DFT results

## AsTeTh [#129]
SevenNet-l3i5 (machine-learned potential) results
cell volume per atom: 28 Å3/atom

## NbMoS2Se2 [P-6m2], neutral Mo-on-Nb antisite, 24-atom cell
r2SCAN+D3(BJ) results
mean density of states in a window of roughly ±0.4 eV centred on EF: 0.417 states/eV per atom

## wurtzite indium monoarsenide (101̄0) surface, 14.9 Å thick
HSE06+D3(BJ) results
computed smallest valence-to-conduction band gap at the same k-point: 1.034 eV
measured: InAs (wurtzite, P63mc): band gap 0.48 eV (nanostructure, 10 K, polarized photocurrent spectroscopy)

## BC₃₁, ultrathin sheet
GGA-PBEsol results
remark: doubtful
largest local magnetic moment (spin contribution): 0.016 Bohr magnetons

## LaScSb [I4/mmm], (100) surface, 9.0 Å film
MACE-MPA-0 (machine-learned potential) results
γ_surf: 0.8 J/m^2

## L11 NiCu [R-3m], (10-10) surface, 5.7 Å film
r²SCAN results
computed bandgap energy: 0.0 eV

## BN (boron nitride) [#42], ultrathin sheet, 2-layer
rev-vdW-DF2 results
energy of cleavage: 0.4 J/m^2

## O₉Pb₃TiZr₂ [#156]
r²SCAN results
computed bandgap energy: 3.2 eV

## BeS₂SeZn₂ (112̄0) surface [#156], 5.6 Å thick
GGA-PBEsol results
computed smallest valence-to-conduction band gap at the same k-point: 2.245 eV

## delta′-dititanium nitride [#141]
GGA-PBE results
remark: doubtful: it includes the strain energy of another functional's geometry
formation energy: -1.3 eV per atom
measured: Ti2N (P42/mnm): formation enthalpy -397.4 kJ/mol (handbook value quoted as experimental)

## Al₄Sr (100) surface [#139], 6.6 Å thick
GGA-PBEsol results
γ_surf: 0.9 J/m^2

## In4PAs3 [R3m], neutral P-on-As antisite (site 1 of 3), 32-atom cell, from the pure elements
GGA-PBE results
defect formation enthalpy ΔHf: 0.0 eV

## bcc Fe [Im-3m], (110) surface, 7.9 Å film
GGA-PBEsol results
E_vac − EF: 5.0 eV
measured: work function 5 eV (single crystal, (110) face)

## zircon-type LuPO4 [I41/amd], neutral Lu vacancy, 36-atom cell, from the pure elements
GGA-PBEsol results
defect formation enthalpy ΔHf: 15.3 eV

## CsAuBr3 perovskite [I4/mmm], (100) surface, 4.0 Å film
GGA-PBE results
E_vac − E_CBM: 5.1 eV

## Pt₂Si (diplatinum silicide) [#189]
LAK results
mean density of states in a window of roughly ±0.4 eV centred on EF: 0.204 states/eV per atom

## STe₂Y₂ [#38]
r²SCAN results
bulk modulus B0: 51 GPa

## ordered W₀.₅Mo₀.₅S₀.₅Te₁.₅ [#156]
rVV10 results
length of lattice vector a: 3.499 Å
unit-cell parameter c: 13.78 Å

## CNTi₄ (100) surface [#119], 6.2 Å thick
DFT-LDA results
remark: doubtful: it includes the strain energy of another functional's geometry
γ_surf: 2.3 J/m^2

## tetragonal tungsten silicide (001) surface, 7.8 Å thick
rev-vdW-DF2 results
E_vac − EF: 4.7 eV
measured: WSi2 (I4/mmm): work function 4.62 eV

## ordered Mo₀.₂₅W₀.₇₅S₃ [#75]
rev-vdW-DF2 results
reciprocal of the direction-averaged inverse hole effective mass: 3.033 mₑ

## C₅GeSn₆ [#156], B-for-C substitution (B_C) (site 5 of 5), site fraction 1/15
rVV10 results
mean density of states in a window of roughly ±0.4 eV centred on EF: 0.105 states/eV per atom

## Br₂CrGaS₂ [#25]
rev-vdW-DF2 results
magnetization M: 0.5 μB per atom

## TaP (tantalum monophosphide) [#109]
PET-OMAD-S (machine-learned potential) results
cell volume per atom: 15 Å3/atom

## EuB6 [Pm-3m], neutral Eu vacancy, 28-atom cell, B-rich
revTPSS results
remark: doubtful: it includes the strain energy of another functional's geometry
defect formation enthalpy ΔHf: 1.8 eV

## LiF [Fm-3m], (110) surface, 10.1 Å film
r²SCAN results
γ_surf: 0.9 J/m^2
measured: LiF (Fm-3m): surface energy 0.34 J/m² (single crystal)

## orthorhombic perovskite barium titanium oxide, neutral O vacancy defect (v_O) (next to 1 Ti), cell size N_atoms = 30
GGA-PBE results
remark: doubtful: the moment doesn't fit the electron count, so bands are partly filled on this k-mesh
net μ_spin per cell: 1.205 Bohr magnetons
largest local magnetic moment (spin contribution): 0.114 Bohr magnetons

## LiC [Immm], (100) surface, 10.9 Å film
r²SCAN results
E_vac − E_CBM: 2.6 eV

## hexagonal cadmium(II) telluride, neutral Cd interstitial (Cdᵢ), Cd-rich environment, 36 atoms per supercell
MACE-MPA-0 (machine-learned potential) results
defect formation enthalpy ΔHf: 1.3 eV

## ordered Ga₀.₅Al₀.₅BN₂ (112̄0) surface [#156], 4.3 Å thick
PBE0@PBE results
computed bandgap energy: 3.6 eV

## post-perovskite calcium iridate
GGA-PBEsol results
remark: doubtful
spin polarization ratio near the Fermi energy: -7.94 %
largest local magnetic moment (spin contribution): 0.267 Bohr magnetons

## MgCdZnO3 [Cm], neutral Cd vacancy (site 1 of 2), 36-atom cell
r²SCAN results
net μ_spin per cell: 2 Bohr magnetons
largest local magnetic moment (spin contribution): 0.318 Bohr magnetons